Crystal & Symmetry & experimental value & Functional & Result \\
\hline
cubic BaSnO$_3$ & - & shear modulus 99.9 GPa (cubic, ceramic, 298 K, about 95% dense), Young's modulus 244 GPa (cubic, ceramic, 298 K, about 95% dense), Poisson's ratio 0.221 (polycrystal, 95% dense, ultrasonic pulse-echo) & vdW-DF-cx & modulus of elasticity in shear (isotropic) 98.2 GPa; E$_{iso}$ 242 GPa; isotropic Poisson ratio ν 0.232; elastic constant C$_{11}$ 285 GPa; elastic constant C$_{12}$ 83.0 GPa; elastic constant C$_{13}$ 83.0 GPa \\
inverse spinel CuFe$_2$O$_4$ & Imma & CuFe2O4 (phase not stated): formation enthalpy -230.69 kcal/mol (single crystal, 298 K) & PBE+U & E$_{form}$ -1.38 eV/atom \\